Computed values

Task: estimate the PET-OMat-S (machine-learned potential) result for Ir4CuGa3 in I4/mmm.
Answer: volume 14.0 Å³/atom

Q: What does MS-B86bl give for pyrite-type GeN<sub>2</sub> in Pa-3?
A: The volume is 8.6 Å³/atom.

Task: estimate the r2SCAN+rVV10 result for Ga<sub>2</sub>Mg<sub>2</sub>S<sub>5</sub> in P-3m1.
Answer: volume 19.8 Å³/atom

Q: What does SevenNet-l3i5 (machine-learned potential) give for Sc2MnCo3 in P-3m1?
A: The volume is 13.8 Å³/atom.

Task: estimate the PBEsol result for Al<sub>2</sub>GaIn<sub>5</sub>N<sub>4</sub>P<sub>4</sub> in Pm.
Answer: volume 18.2 Å³/atom

Task: estimate the PBEsol result for CoZrSi<sub>3</sub> in Cmmm.
Answer: volume 14.7 Å³/atom

Task: estimate the PBEsol result for hexagonal gallium phosphide.
Answer: volume 20.1 Å³/atom
As measured, GaP (F-43m) has a volume of 20.24 Å³/atom (diffraction).

Q: What does r2SCAN+D3(BJ) give for TaIr3Si2 in P4/mmm?
A: The volume is 13.7 Å³/atom.

Q: What does PBEsol give for V<sub>2</sub>TaN in C2/m?
A: The volume is 12.1 Å³/atom.

Q: What does PET-OMat-S (machine-learned potential) give for ordered Rb<sub>2</sub>In<sub>0.5</sub>Ga<sub>2.5</sub> in Imm2?
A: The volume is 32.7 Å³/atom.

Q: What does PET-OMat-S (machine-learned potential) give for Cu2CdGeSe4 in Fmm2?
A: The volume is 23.9 Å³/atom.

Q: What does PBEsol give for Al5P2Sb3 in R3m?
A: The volume is 25.5 Å³/atom.

Task: estimate the SevenNet-l3i5 (machine-learned potential) result for HgZn2SSe2 in I-4m2.
Answer: volume 24.7 Å³/atom

Task: estimate the r2SCAN result for Ni6SnGeSe8 in Imm2.
Answer: volume 20.3 Å³/atom

Q: What does SevenNet-l3i5 (machine-learned potential) give for CrTa<sub>5</sub> in Cmmm?
A: The volume is 17.5 Å³/atom.

Q: What does PET-OMat-S (machine-learned potential) give for Co<sub>4</sub>Rh<sub>3</sub> in R-3m?
A: The volume is 12.5 Å³/atom.

Q: What does PET-OMAD-S (machine-learned potential) give for RuNb<sub>2</sub> in P-3m1?
A: The volume is 16.0 Å³/atom.

Task: estimate the r2SCAN result for CdCsAs in P4/nmm.
Answer: volume 32.0 Å³/atom

Q: What does PBEsol give for Cu<sub>2</sub>SiSe<sub>3</sub> in Cc?
A: The volume is 20.3 Å³/atom.

Task: estimate the r2SCAN result for RbBS<sub>3</sub> in P2<sub>1</sub>/c.
Answer: volume 23.9 Å³/atom
As measured, RbBS3 (P21/c) has a volume of 23.33 Å³/atom (diffraction).

Q: What does PET-OMat-S (machine-learned potential) give for Zn<sub>2</sub>CdS<sub>3</sub> in Cc?
A: The volume is 22.0 Å³/atom.

Q: What does PBEsol give for lithium orthoniobate in Pmn2<sub>1</sub>?
A: The volume is 11.1 Å³/atom.
As measured, Li3NbO4 (C2/m) has a volume of 9.48 Å³/atom (300 K, diffraction).

Task: estimate the PBEsol result for Pd<sub>2</sub>Pt<sub>2</sub>WMo in Pmm2.
Answer: volume 14.7 Å³/atom

Q: What does MACE-MPA-0 (machine-learned potential) give for Ni2AuCu in P4mm?
A: The volume is 13.1 Å³/atom.